HSE06+D3 gives gray Se a computed lowest direct bandgap of 2.422 eV. When Se (P3121) is measured, the smallest direct gap is 1.95 eV (at an unstated temperature).

TASK predicts that P (R-3m, no. 166) (+1.2% strain applied along the [0001] axis) has a computed lowest direct bandgap of 4.131 eV. Measurements on unstrained P (black phosphorus (orthorhombic), Cmce) find a band gap of 0.33 eV (4.4 K, scanning tunneling spectroscopy).

r2SCAN+D3(BJ) gives HfS2Br2 (C2/m, no. 12) ((001)-plane biaxial strain: +4.5%) a computed lowest direct bandgap of 1.880 eV.

HSE06 gives Zn3Mg2SSe4 (R3m, no. 160) ((10-10)-plane biaxial strain: +1.5%) a computed lowest direct bandgap of 2.542 eV.

PBEsol gives Ba2OTe (P4/nmm) (-3% biaxial strain in the (001) plane) a computed lowest direct bandgap of 1.573 eV. Measurements on unstrained Ba2OTe (P4/nmm) find an optical gap of 3.0 eV (approximate value).

LDA gives C12H12N2S2 (P-1) (at 3 GPa) a computed lowest direct bandgap of 2.003 eV.

vdW-DF-cx gives HfZr2S2Se4 (P3m1, no. 156) ((0001)-plane biaxial strain: +0.75%) a computed lowest direct bandgap of 1.006 eV.

MS2 predicts that Cu2MgSiSSe3 (Cm, no. 8) ((001)-plane biaxial strain: -0.8%) has a computed lowest direct bandgap of 1.375 eV.

HSEsol predicts that the strontium lanthanum silver selenide SrLaAgSe3 (C2/m, no. 12) ((010)-plane biaxial strain: +0.75%) has a computed lowest direct bandgap of 1.674 eV.

HSE06 gives Ca2SrBaAs2O (I4mm, no. 107) a computed lowest direct bandgap of 1.464 eV and a directionally averaged hole effective mass (harmonic mean) of 0.320 m0.

HSE06+D3(BJ) gives In2ZnGeO6 (P-3m1, no. 164) a computed lowest direct bandgap of 0.532 eV.

r2SCAN+D4 predicts that the indium gallium aluminum telluride InGaAlTe3 (Cm, no. 8) ((001)-plane biaxial strain: +1.6%) has a computed lowest direct bandgap of 1.512 eV.

HSE06 predicts that Cd4MgSe2Te3 (R3m, no. 160) has a computed lowest direct bandgap of 1.205 eV.

HSE06 gives the sodium silver gallium sulfide NaAgGa2S4 (I-42m, no. 121) a computed lowest direct bandgap of 2.425 eV.

HSE06 gives InAlB2P4 (P3m1) a computed lowest direct bandgap of 0.603 eV.

GW (G0W0 from r2SCAN) predicts that the barium tin fluoride BaSnF6 (Fm-3m, no. 225) (+1.6% biaxial strain in (111), no Poisson relaxation) has a computed lowest direct bandgap of 10.34 eV.

optPBE-vdW gives Zn4MgS3Se2 (Imm2, no. 44) a computed lowest direct bandgap of 1.734 eV.

LDA gives OsKRbO2F4 (Cm, no. 8) a computed lowest direct bandgap of 1.187 eV.

vdW-DF3-opt2 predicts that MgZnS2 (P-4m2) (+1.5% biaxial strain in the (001) plane) has a computed lowest direct bandgap of 2.364 eV.

SCAN predicts that Rb2Sn2AsBi (P3m1, no. 156) (keeping the Rb2Sn2SbBi lattice) (remark: doubtful: the gap is so narrow that the bands may be crossed or inverted) has a computed lowest direct bandgap of 0.201 eV.

HSE06 predicts that PtSeO4 (Cmcm, no. 63) (pressure: 7.5 GPa) has a computed lowest direct bandgap of 2.017 eV and a directionally averaged hole effective mass (harmonic mean) of 2.852 m0.

B3LYP gives hexagonal CdTe ((10-10)-plane biaxial strain: +0.8%) a computed lowest direct bandgap of 1.589 eV. Experimentally, CdTe (wurtzite, P63mc) has a band gap of 1.53 eV (nanostructure, micro-photoluminescence).

M06-SX gives K2H4SnS2O10 (P-1) a computed lowest direct bandgap of 5.158 eV.

HSE06 predicts that moganite (SiO2) (strained +3% in shear between [010] and [001]) has a computed lowest direct bandgap of 7.971 eV. Experiment gives unstrained SiO2 (P42/mnm) an optical gap of 8.75 eV (single crystal, 290 K, optical absorption threshold).

sX-LDA predicts that rocksalt BaO (Fm-3m, no. 225) (strained +4.5% in shear between [001] and [110]) has a computed lowest direct bandgap of 2.832 eV, a ΔE vs. the undeformed cell of 4.709 meV atom⁻¹ and a shear stress σs of 1.689 GPa. In experiments on unstrained BaO (NaCl type, Fm-3m), the smallest direct gap is 3.98 eV (single crystal, 2 K, direct gap at X point).

TASK predicts that Y6WS12 (R-3) has a computed lowest direct bandgap of 1.229 eV.

HSE06 gives La2SiO5 (C2/c, no. 15) ((001)-plane biaxial strain: +3%) a computed lowest direct bandgap of 5.543 eV.

PBE0 predicts that MgAg2SiS4 (Pmn2_1, no. 31) (keeping the Ag2CdSiS4 lattice) has a computed lowest direct bandgap of 3.456 eV.

B3LYP predicts that the scandium bismuth sulfide ScBiS3 (R3c, no. 161) ((0001)-plane biaxial strain: -2%) has a computed lowest direct bandgap of 2.727 eV.

HSE06+D3 gives C8H6S2 (P21/c) a computed lowest direct bandgap of 3.587 eV.

HSE06 predicts that B7N4P3 (I-4m2, no. 119) has a computed lowest direct bandgap of 1.607 eV.

HSE06 gives the magnesium mercury zinc telluride MgHg2Zn3Te6 (P3m1, no. 156) ((10-10)-plane biaxial strain: -1.2%) a computed lowest direct bandgap of 1.148 eV, a directionally averaged hole effective mass (harmonic mean) of 0.253 m0, a ΔE vs. the undeformed cell of 2.307 meV atom⁻¹ and a ⟨σ∥⟩ (tension positive) of -0.921 GPa.